First-principles data

r²SCAN run on BiCuBa (P-6m2, no. 187) finished: unit-cell parameter a = 4.681 Å, lattice constant c = 4.891 Å
GGA-PBEsol run on K2I3Br (C2/m, no. 12) finished: electron band mass = 0.59 m_e
BLYP run on Ir2Ta (Cmmm, no. 65), (010) surface, slab thickness = 18.0 Å finished: vacuum work function = 4.14 eV
r²SCAN run on beta-Co, (111) surface, slab thickness = 4.0 Å finished: E_surf = 2.32 J/m2; vs measured: Co (Fm-3m): mean surface energy = 1.95 J/m² (solid at melting point)
sX-LDA run on Pb2Sn2SSe3 (P4mm), (110) surface, 11.9 Å film finished: valence band maximum below the vacuum level = 4.44 eV
r²SCAN run on Mg2Cr3GaS8 (R-3m), neutral Mg-on-Cr antisite, 28-atom cell, from the pure elements (remark: not the ground state) finished: formation energy = 0.60 eV
GGA-PBEsol run on Hg2CdTe3 (F222, no. 22) finished: N(E) within ~0.4 eV of E_F = 0.369 states/eV per atom
DFT-LDA run on MnKCl3 (P-1, no. 2) finished: max. atomic spin moment m_s = 4.695 μB; vs measured: MnKCl3 (β, Pnma): ordered moment = 3.78 μB (for Mn, spiral magnetic structure)
HSE run on Pd14CrTe (P4/mmm, no. 123), neutral Te on the Pd site (TePd) (site 1 of 5), 32-atom cell, μ_i = μ_i(pure element) (remark: doubtful: it includes the strain energy of another functional's geometry) finished: formation energy = -1.50 eV
GGA-PBEsol run on Ga5PAs3Sb (Imm2, no. 44) (remark: doubtful: the gap is so narrow that the bands may be inverted) finished: directional harmonic mean hole mass ⟨1/m_h*⟩⁻¹ = 0.064 m_e
HISS run on rutile-type RuO2 finished: calculated band gap = 0.00 eV; vs measured: band gap = 0 eV (a metal, no gap)
r²SCAN run on Ta4FeRh (P4/mcc), (101) surface, 5.9 Å film finished: vacuum work function = 4.29 eV
HISS run on Pd2SeS3 (Pc, no. 7), free-standing 2D crystal, 3-layer finished: calculated band gap = 1.60 eV
r2SCAN0 run on Sn2Hf2S5Se3 (P3m1, no. 156) finished: calculated largest energy gap near the Fermi level = 2.194 eV, calculated energy gap between occupied and unoccupied states = 2.194 eV
B1WC run on Zn8Se4Te3S (R3m, no. 160) (remark: doubtful: it includes the strain energy of another functional's geometry) finished: ΔE_mix vs. R3m Zn2SeTe and R3m Zn2SeS = 12.65 meV per atom
HISS run on CBiO3, free-standing 2D crystal finished: valence band maximum below the vacuum level = 6.20 eV